Computed values

Task: estimate the r2SCAN+U result for SrFeSbO5 (C2/c).
Answer: minimum optical phonon frequency at q = 0 61 1/cm

Task: estimate the r²SCAN result for Ga5Rh6Y3 (#59).
Answer: highest Γ-point phonon frequency without LO–TO splitting 251 1/cm, frequency of the lowest-lying optical mode 62 1/cm and frequency of Y vibrating in phase with its periodic images 145.4 1/cm

Task: estimate the r²SCAN result for RbLaTa2O7 (P4/mmm).
Answer: average volume per atom 15 Å³ per atom

Q: What does r²SCAN give for NiFeAs (#6)?
A: The current spin polarization P (majority minus minority) is 0.00 %, the smallest principal plasma frequency is 0.88 eV, the maximum plasma frequency over all directions is 1.12 eV, the electron mean free path–resistivity product λρ_0 is 75.4 10⁻¹⁶ Ω m², the ρλ along the best axis is 64.7 10⁻¹⁶ Ω m² and the resistivity × electron MFP, worst axis is 89.1 10⁻¹⁶ Ω m².

Q: What does r²SCAN give for the (112) surface plane of tetragonal Nb5Ge3?
A: The WF is 3.8 eV.

Task: estimate the perturbation theory (r2SCAN) result for SnInAgSe4 (#82).
Answer: AMSET input high-frequency relative permittivity 7.9

Task: estimate the HSE06, of the electrons alone, at long wavelengths result for W2InNaO8 (#13).
Answer: birefringence δ 0.209 and refr. index 1.937

Q: What does HSE06 give for K2GeTe4 (P21/c)?
A: The calculated direct band gap is 1.97 eV, the theoretical density is 3.97 g/cm3 and the energy relative to the most stable decomposition products is -7 meV atom⁻¹.
When K2GeTe4 (monoclinic) is measured, the density is 4.23 g/cm³ (directly measured).

Q: What does r2SCAN+rVV10 with the gap of HSE06, with independent particles give for TlLiSe (#129)?
A: The maximum refractive index over all polarization directions at a wavelength of 1550 nm is 2.94.

Task: estimate the r²SCAN result for the (01-12) surface plane of V6SnO12 (#148).
Answer: WF 5.0 eV

Q: What does evGW0 give for ZnSrO2 (#62)?
A: The calculated band-gap energy is 4.8 eV.
Experimentally, ZnSrO2 (Pnma) has a band gap of 3.95 eV (nanostructure, optical absorption edge).

Q: What does Boltzmann equation in r2SCAN+rVV10 give for GaZnAsS (#160)?
A: The wave-like tunneling fraction of the lattice thermal conductivity at 300 K from the Boltzmann transport equation with r2SCAN is 0.50 %, the lattice thermal conductivity anisotropy ratio κ_max/κ_min at 300 K (BTE, r2SCAN) is 1.05, the smallest eigenvalue of the κ_L tensor at 300 K (r2SCAN-BTE) is 21.70 W m⁻¹ K⁻¹, the ⟨Γ/ω⟩ (phonon BTE, r2SCAN, 300 K) is 1.40 % and the orientation-averaged phonon thermal conductivity at 300 K from r²SCAN Boltzmann transport calculations is 22.43 W m⁻¹ K⁻¹.

Task: estimate the r2SCANh result for Ti6Na2O13 (#12).
Answer: formation enthalpy -3.2 eV atom⁻¹
Measurements on Ti6Na2O13 (C2/m) find a formation enthalpy of -6320 kJ/mol, or -3.12 eV/atom (powder, 298.15 K, hydrofluoric acid solution calorimetry).

Task: estimate the phonons alone in r2SCAN, at 300 K result for In4NiPr (#63).
Answer: electron MFP at 300 K (r²SCAN, incl. SOC correction if any) 8.4 nm and phonon-limited electrical resistivity at 300 K (r2SCAN, including any spin-orbit correction) 25.48 micro-ohm cm

Q: What does r²SCAN give for BeZnO2 (#33)?
A: The calculated band-gap energy is 3.5 eV.

Task: estimate the r²SCAN result for SnIn5Sb3Te (#1).
Answer: net spin moment 0.0 μ_B/atom

Task: estimate the a photodiode's simulation (drift-diffusion, with HSE06's gap and carriers and r2SCAN+rVV10's spectrum) result for GeSiSe3 (C2/m).
Answer: bandwidth-efficiency product 0.00 GHz

Q: What does r²SCAN give for K3PS4 (#62)?
A: The net spin moment is 0.0 μ_B/atom.

Q: What does Boltzmann equation in r2SCAN+rVV10 give for SnPbTeSe (#160)?
A: The ⟨Γ/ω⟩ (phonon BTE, r2SCAN, 300 K) is 10.09 %.

Task: estimate the AMSET without the carriers' screening of phonons (r2SCAN's bands fitted to HSE06's, with spin-orbit coupling) result for Cd2HgTe3 (#9).
Answer: n-type carrier mobility at 600 K computed with AMSET 363 cm²/(V s), maximum n-type power factor at 600 K (AMSET) 3.9 μW/(cm K²), Seebeck coefficient calculated with AMSET at 600 K and an electron concentration of 10¹⁹ cm⁻³ -98 uV/K, zT_max (n-type, 600 K, assumed κ_lat) 0.20, electron mobility μ_e at 600 K along the second-highest-mobility axis (AMSET) 359 cm²/(V s) and intrinsic electron–polar-phonon scattering rate at 600 K 56.3 per ps

Task: estimate the HSE06 result for rutile FeF2.
Answer: calculated band-gap energy 3.6 eV

Q: What does HSE06 give for wurtzite MgTe?
A: The static dielectric constant is 7.
In experiments on it, the static permittivity is 6.1 (β, wurtzite).

Q: What does Boltzmann equation in r2SCAN+rVV10 give for MgTeO4 (#14) (temperature: 300)?
A: The orientation-averaged phonon thermal conductivity at 300 K from r²SCAN Boltzmann transport calculations is 20.00 W m⁻¹ K⁻¹, the smallest eigenvalue of the κ_L tensor at 300 K (r2SCAN-BTE) is 14.49 W m⁻¹ K⁻¹, the lattice thermal conductivity anisotropy ratio κ_max/κ_min at 300 K (BTE, r2SCAN) is 1.84, the ⟨Γ/ω⟩ (phonon BTE, r2SCAN, 300 K) is 0.90 % and the wave-like tunneling fraction of the lattice thermal conductivity at 300 K from the Boltzmann transport equation with r2SCAN is 1.24 %.

Q: What does r²SCAN give for HgMg2S3 (#36)?
A: The average volume per atom is 24 Å³ per atom.